Calculated properties

DFT-PBEsol gives K2NiF4-type Ca₂GeO₄ [I4/mmm, no. 139] (+0.75% biaxial strain in the (001) plane) a CBM effective mass of 0.43 mₑ.
PET-OMat-S (machine-learned potential) predicts that Ti₂MoGa₂ [P4/mbm, no. 127] has a volume of 15.9 A^3/atom.
DFT (r2SCAN) gives 15R-ZnS [R3m] (-0.75% uniaxial strain along [0001]) a calculated energy gap of 2.82 eV. When unstrained ZnS (sphalerite, F-43m) is measured, the band gap is 3.6 eV (at Γ).
GAM gives HfTaO₄ [P4/nmm, no. 129] (at 10 GPa) (remark: doubtful: the average over energy may be far from the value at the Fermi level itself, and can even change the other way) a density of states N(E) averaged over approximately E_F ± 0.4 eV of 0.678 states/eV per atom.
SevenNet-l3i5 (machine-learned potential) predicts that Ti₂FeRuCo₂Al₂ [P4̄m2, no. 115] has a lowest zone-center optical phonon frequency (negative if imaginary) of 103.9 cm-1.
DFT (LDA) predicts that TaTi₂Se₄Te₂ [P3m1, no. 156] (-1% biaxial strain in the (0001) plane) (remark: doubtful: the average over energy may be far from the value at the Fermi level itself, and can even change the other way) has a density of states N(E) averaged over approximately E_F ± 0.2 eV of 0.848 states/eV per atom.
DFT (r2SCAN) gives HfNi₅ [Cmmm, no. 65] a density of states N(E) averaged over approximately E_F ± 0.2 eV of 1.002 states/eV per atom.
PET-OMat-S (machine-learned potential) predicts that HfNiPb [Pnma, no. 62] has a volume of 19.4 A^3/atom.
MACE-MPA-0 (machine-learned potential) predicts that Lu₃GaO [Pm3̄m, no. 221] has a formation energy per atom of -1.45 eV atom⁻¹.
r²SCAN+D3(BJ) gives BiAsSb₂S₃Te₃ [Pm, no. 6] a calculated density of 5.927 g/cm^3, a nearest-neighbor distance averaged over all atoms of 2.690 Å, an a of 6.883 Å, a lattice constant b of 3.997 Å, a c of 10.51 Å and a cell angle beta (conventional cell) of 102.8 degrees.
DFT (LDA) gives YPo [Fm-3m] (remark: without LO-TO splitting) a highest phonon wavenumber at q = 0 (without LO–TO splitting) of 161 cm-1.
PET-OMat-S (machine-learned potential) gives FeIn₃ [P4₂/mnm, no. 136] an elastic stiffness coefficient c44 of 52.83 GPa, a Hill-averaged Poisson ratio of 0.278, an isotropic aggregate V_P of 4.065 km/s, a polycrystalline transverse sound velocity of 2.255 km/s and a Debye temperature from elastic constants of 270.1 K.
MACE-MPA-0 (machine-learned potential) gives HfFe₂In [P4/mmm, no. 123] a shear modulus (VRH average) of 69.45 GPa, an E_Hill of 176.0 GPa, an elastic stiffness coefficient c11 of 221.9 GPa, an elastic stiffness coefficient c12 of 68.87 GPa, an elastic stiffness coefficient c13 of 92.37 GPa and an elastic stiffness coefficient c33 of 184.9 GPa.
PET-OMAD-S+D3(BJ) (machine-learned potential) predicts that ordered Ga₀.₅Al₀.₅S [P6̄m2, no. 187] has a lowest zone-center optical phonon frequency (negative if imaginary) of 33.36 cm-1.
r²SCAN+D3(BJ) gives C₁₉H₁₄F₆N₂ [P1̄, no. 2] (at 1 GPa) a volume of 9.3 A^3/atom. Experiment gives C19H14F6N2 (P-1) at ambient pressure a volume of 10.38 Å³/atom (90 K, diffraction).
DFT (r2SCAN) gives K₂AgAuSe₂ [C2/m, no. 12] (on the lattice of K2AgAuS2) a nearest-neighbor distance averaged over all atoms of 2.710 Å and an average distance from the Se site to its 2 nearest neighbors of 2.455 Å.